DFT results

La6Al2O (Fm-3m)
functional: OFR2
DOS near EF (about ±0.4 eV): 1.081 states/eV per atom

Nb4VN5 (P-6m2)
functional: optB88-vdW
DOS near EF (about ±0.4 eV): 0.187 states/eV per atom

SiN2 (Pa-3), Pt substituting for Si, 25% Pt
functional: HSE06
lattice parameter along the a axis: 4.533 angstrom
average distance from the dopant site to its 6 nearest neighbors: 2.013 angstrom
change in average atomic volume: 7.915 %

Ba2SrCaS4 (P2/m), selenium substitutional on sulfur (SeS) (next to 3 Ba, 2 Ca and 1 Sr), 25% Se
functional: HSEsol
calculated max. energy gap near EF: 2.845 eV
calculated occupied-unoccupied gap: 2.845 eV

Mn2SbVO6 (P21/c), (010) surface plane, 5.4 Å film
functional: PBEsol
remark: not the ground state
surface energy γ: 0.1 J/m²

Ta2NbRu2Cu (P4mm), (110) surface plane, 8.5 Å film
functional: r2SCAN+SOC
remark: doubtful: it includes the strain energy of another functional's geometry
surface energy γ: 2.3 J/m²

Nb5Mo4 (I4/mmm), (110) surface, 20.4 Å film
functional: HSE06
calculated electronic band gap: 0.0 eV

CsK3Mg2Pb2 (Pm)
functional: PBEsol
bulk modulus B: 12 GPa

Mg4Co (C2/c), (001) surface plane, 11.7 Å film
functional: rMS-RPBEl
calculated electronic band gap: 0.0 eV

CsCl-type RhIn (Pm-3m), tantalum substitutional on rhodium (TaRh), 1 in 16
functional: PET-OMAD-S (machine-learned potential)
substitution energy: 2.3 eV

Cd5S2Se2Te (Cm), iodine substitutional on tellurium (ITe), 1 in 4
functional: optB88-vdW
calculated max. energy gap near EF: 0.532 eV
calculated occupied-unoccupied gap: 0.000 eV

TiCo2Sn (P4/mmm), (110) surface, 6.5 Å film
functional: r2SCAN
DOS near EF (about ±0.2 eV): 0.620 states/eV per atom
spin polarisation in the vicinity of the Fermi level: 0.66 %
largest single-site spin moment (m_max): 1.201 μ_B

Zn3Sn2O7 (Cmc21), neutral vacancy on the tin sublattice (VSn), 48-atom cell
functional: PBEsol
remark: doubtful: the moment doesn't fit the electron count, so bands are partly filled on this k-mesh
calculated max. energy gap near EF: 0.789 eV
calculated occupied-unoccupied gap: 0.000 eV

ScOBr, neutral Br vacancy in a sheet, 24-atom cell
functional: HSE06
electron affinity: 3.2 eV

Fe5Al8 (I-43m), Co substituting for Fe (12-fold site), 1 in 10
functional: PBEsol
substitution energy: -0.1 eV

SrHN (Cmcm), (001) surface, 8.1 Å film
functional: PBEsol
ionisation energy: 2.6 eV

TaPd9Zn2 (P4/mmm), neutral tantalum antisite on the zinc site (TaZn), 48-atom cell, from the pure elements
functional: HSE06
remark: doubtful: it includes the strain energy of another functional's geometry
defect formation enthalpy ΔHf: -1.6 eV

YAu4Zn3 (R-3m), (10-10) surface plane, 5.1 Å film
functional: LDA
work function φ: 4.4 eV

Y2RhPt5 (Pbam), neutral vacancy on the platinum sublattice (VPt) (site 2 of 3), 32-atom cell, from the pure elements
functional: MS-PBEl
remark: doubtful: it includes the strain energy of another functional's geometry
defect formation enthalpy ΔHf: 1.9 eV

Mn2SnS6 (C2/m), sheet, 1 layer
functional: r2SCAN+rVV10
energy of cleavage: 0.3 J/m²

Ti2Mo2S7Te (P3m1), neutral vacancy on the sulfur sublattice (VS) (site 4 of 7), 36-atom cell, from the pure elements
functional: r2SCAN+D3(BJ)
defect formation enthalpy ΔHf: 3.6 eV

RuCo2PtAl4 (Cmmm), neutral vacancy on the cobalt sublattice (VCo), 32-atom cell
functional: r2SCAN
remark: doubtful
DOS near EF (about ±0.4 eV): 0.264 states/eV per atom
spin polarisation in the vicinity of the Fermi level: 3.98 %
total spin moment ms of the cell: 1.902 μ_B
largest single-site spin moment (m_max): 0.876 μ_B

MoVSe4 (Pmma), neutral Se-on-V antisite, 24-atom cell
functional: HSE06
remark: doubtful
total spin moment ms of the cell: 2.52 μ_B

SrMgAg, (100) thin film, about 9 Å thick (on the ordered crystal's own axes), with Hg for the outermost Ag
functional: HSE06
calculated electronic band gap: 0.0 eV

TaRuFeAl (F-43m), neutral iron antisite on the tantalum site (FeTa), 32-atom cell
functional: r2SCAN
average outward displacement of the defect's nearest neighbors: -0.033 angstrom
maximum displacement of a host atom from its unrelaxed position: 0.040 angstrom

Cd6S4SeTe (P3m1), neutral Cd vacancy (site 1 of 6), 36-atom cell
functional: PBEsol
remark: doubtful: the moment doesn't fit the electron count, so bands are partly filled on this k-mesh
total spin moment ms of the cell: 0.667 μ_B
largest single-site spin moment (m_max): 0.124 μ_B

CaPb2Br6, selenium substitutional on bromine (SeBr) (next to 3 Pb) in a sheet, 1 in 18
functional: PBEsol
total spin moment ms of the cell: 1 μ_B
largest single-site spin moment (m_max): 0.365 μ_B

Mg2Pb3S4Se (R-3m), (11-20) surface plane, 8.0 Å film
functional: LAK
remark: doubtful: the cells may differ in a second way, such as a distortion that only some of them made, so their differences needn't come from the stated change
ionisation energy: 5.3 eV

TiReMoS3Se3 (Cm)
functional: rVV10
DOS near EF (about ±0.4 eV): 0.202 states/eV per atom
TiMo2S3Se3–TiRe2S3Se3 mixing energy (Cm endmembers as reference): -27.52 meV/atom

4H-stannic sulfide (P63mc), selenium substitutional on tin (SeSn), 5.56% Se
functional: DD-RSH-CAM
remark: doubtful: the k-mesh, or the interpolation on it, may be too coarse
calculated max. energy gap near EF: 2.720 eV
calculated occupied-unoccupied gap: 2.720 eV
expt.: undoped SnS2 (4-layer polytype, P63mc): band gap = 2.22 eV (optical absorption)

Zr8PdPt7Sn2Ge2Si4 (Cm)
functional: r2SCAN0
Zr4Pt4SnGeSi2–Zr4Pd4SnGeSi2 mixing energy (Pm endmembers as reference): 2.166 meV/atom

BaO (baria), (10-10) thin film, about 8 Å thick, with Ca for the outermost Ba
functional: PBEsol
electron affinity: 2.1 eV